PBE0@PBE predicts that InTe (R3m) has a calculated bandgap energy of 1.17 eV. Measurements on InTe (I4/mcm) find a band gap of 0.22 eV (polycrystal, optical absorption). r2SCAN+rVV10 predicts that a (111) film of AuBi2 (about 8 Å thick, with Ag for the outermost Bi) has a calculated bandgap energy of 0.00 eV.